First-principles data

DFT-PBE predicts that Ti4TeSe3 [No. 187] has a mean atomic volume of 18.2 A^3/atom. GFN1-xTB (tight binding) gives wurtzite AlP [P63mc] (+2% uniaxial strain along [1-100]) a ΔE vs. the undeformed cell of 2.661 meV per atom and a uniaxial stress (tension positive) of 1.978 GPa. DFT-r2SCAN predicts that Ti2GaP3 [P-6m2] has an E_f of -0.73 eV/atom. HSE06@PBE gives GeBi3SbTe7 [No. 156] (+3% equibiaxial strain in (0001), other strain components zero) (remark: doubtful: the step to a band edge, which was taken from another method's bands, may not hold here) a calculated energy band gap of 0.54 eV. DFT-r2SCAN gives Ge3SnO8 [No. 12] a calculated energy band gap of 2.04 eV. DFT (LDA) gives GePb4C5 [No. 160] a density of states N(E) averaged over approximately EF ± 0.2 eV of 0.260 states/eV per atom. PET-OMat-S (machine-learned potential) gives collapsed tetragonal CaFe2As2 [I4/mmm] (-0.8% biaxial strain in the (110) plane) a ΔE vs. the undeformed cell of 1.060 meV per atom and an average in-plane stress (σxx + σyy)/2 (tensile > 0) of -1.325 GPa. SevenNet-0 (machine-learned potential) gives TiTaC2 [No. 166] (ε_biax = +0.5% in the (0001) plane) a mean atomic volume of 10.8 A^3/atom. DFT-PBEsol predicts that chalcopyrite ZnSiAs2 [No. 122] (remark: doubtful) has an average ε∞ of 13.05 and a polarization-averaged long-wavelength refractive index of 3.613. Experiment gives it an electronic permittivity of 10.308 (in the basal plane) and a refractive index of 3.1 (experimental value quoted from a compilation). PBE+D3(BJ) gives Li7AgO4 [No. 215] a CBM effective mass of 0.54 m₀. DFT-PBE predicts that NaLiClBr [No. 160] (under an applied pressure of 1.5 GPa) has a relative change in volume ΔV/V0 of -5.256 %. rVV10 predicts that GeBi3GaTe7 [P3m1] has a density of states N(E) averaged over approximately EF ± 0.4 eV of 0.310 states/eV per atom. DFT-PBEsol predicts that Mg3ZnO4 [No. 12] ([100]–[010] shear strain: +2.25%) has a calculated energy band gap of 3.17 eV. r2SCAN+rVV10 gives 2H-WTe2 a mean atomic volume of 25.8 A^3/atom. DFT-PBEsol predicts that SiHfS4 [Cmmm] has an E_f of -0.94 eV/atom. DFT-PBEsol gives Ga2AlInO6 [No. 146] (under an applied pressure of 2 GPa) a CBM effective mass of 0.25 m₀. DFT-PBE gives HgZnO2 [No. 65] (uniaxial strain ε = +3.6% along [100]) a ΔE vs. the undeformed cell of 3.961 meV per atom and a uniaxial stress (tension positive) of 2.361 GPa. DFT (LDA) predicts that cubic RbPbBr3 (fixed CsPbBr3 cell) has a reciprocal of the direction-averaged inverse hole effective mass of 0.137 m₀. rVV10 gives B6N5As [No. 155] a frequency of the lowest Γ-point optical mode (negative values denote imaginary frequencies) of -199.7 cm⁻¹. PET-OMat-S (machine-learned potential) predicts that K2MoCl6 [No. 225] has a mean atomic volume of 28.2 A^3/atom. In the lab, it shows a volume of 26.55 Å³/atom (diffraction). PET-MAD-S 1.6 (machine-learned potential) gives Ca2Mg2HfScGe4 [No. 38] (ε_biax = +1.6% in the (001) plane) a mean atomic volume of 21.5 A^3/atom. DFT-PBE predicts that CdMgC2S6 [No. 148] (+1% equibiaxial strain in (0001), other strain components zero) has a reciprocal of the direction-averaged inverse hole effective mass of 1.173 m₀, a ΔE vs. the undeformed cell of 1.508 meV per atom and an average in-plane stress (σxx + σyy)/2 (tensile > 0) of 1.271 GPa. DFT-PBEsol gives 8H-ZnS [P63mc] (-3% biaxial strain in the (0001) plane) an out-of-plane strain normal to (0001) of 2.002 %. GFN1-xTB (tight binding) gives Ga3Al3NP5 [No. 8] (uniaxial strain ε = +1% along [010]) a mean atomic volume of 20.5 A^3/atom.